First-principles data

crystal; space group; case; experiment; theory; remark; result
K2S; Fm-3m; -; a = 7.406 Å (anti-fluorite, 298 K); DFT (r2SCAN); -; lattice parameter a 7.415 Å
kagome Fe3Sn2; -; -; net moment = 1.18 μB/atom (roughly, at 5 K); PBE0; -; net magnetic moment μ 1.7 μB per atom
3C-GaP; -; -; refractive index = 3.31; DFT-PBEsol; of the electrons alone, at long wavelengths; "refraction index 3.26; birefringence Δn 0.000"
antifluorite Mg2Sn; Fm-3m, cubic; -; bulk modulus = 41.66 GPa (298 K, adiabatic); rev-vdW-DF2; -; bulk modulus K 42 GPa
beta-LiGaO2; -; -; -; rev-vdW-DF2; -; formation enthalpy -2.1 eV per atom
Nd4InSbS9; P4_32_12, tetragonal; -; -; r2SCAN0; -; formation enthalpy -1.9 eV per atom
MgGa2S4; C2/c, monoclinic; -; -; HSE06+D3; -; static dielectric constant ε_0 9
anti-ReO3 Cu3N; -; -; Cu3N (cubic anti-ReO3, Pm-3m): highest zone-centre phonon = 629.1 cm⁻¹ (film, FTIR reflectivity and transmissivity); AM05; without LO-TO splitting; highest phonon wavenumber at q = 0 (without LO–TO splitting) 671 cm^-1
orthorhombic TbMnO3; -; -; static permittivity = 20.27 (single crystal, along c, 300 K, infrared reflectivity); HSEsol; -; static dielectric constant ε_0 17
Cu2ZnSnSe4; I-42m; -; Cu2ZnSnSe4 (I-4): highest zone-centre phonon = 236 cm⁻¹ (powder, Raman); BEEF-vdW; without LO-TO splitting; highest phonon wavenumber at q = 0 (without LO–TO splitting) 210 cm^-1
Sr2ZnSn2OS6; P-42_1m, tetragonal; geometry optimized with r2SCAN; band gap = 3.52 eV (tetragonal); DD-r2SCANH with spin-orbit coupling; -; calculated energy band gap 3.9 eV
zero-dimensional perovskite Cs4PbBr6; -; structure from r2SCAN with the rVV10 vdW correction; optical gap = 3.94 eV (single crystal, 295 K, optical absorption); HISS; -; calculated minimum direct band gap 5.04 eV
rock-salt PbTe; Fm-3m; -; band gap = 0.31 eV (direct); optB86b-vdW; -; calculated energy band gap 0.8 eV
CoFe2O4; Imma, orthorhombic; -; -; r2SCAN+U; -; "lattice parameter a 5.953 Å; b 5.903 Å; c-axis lattice parameter 8.431 Å"
portlandite Ca(OH)2; -; -; -; r2SCAN+D3; the highest of several in any direction; Γ-point LO phonon wavenumber 3818 cm^-1
La4Cu6MnS10; P-1, triclinic; -; -; MS2; -; net magnetic moment μ 0.2 μB per atom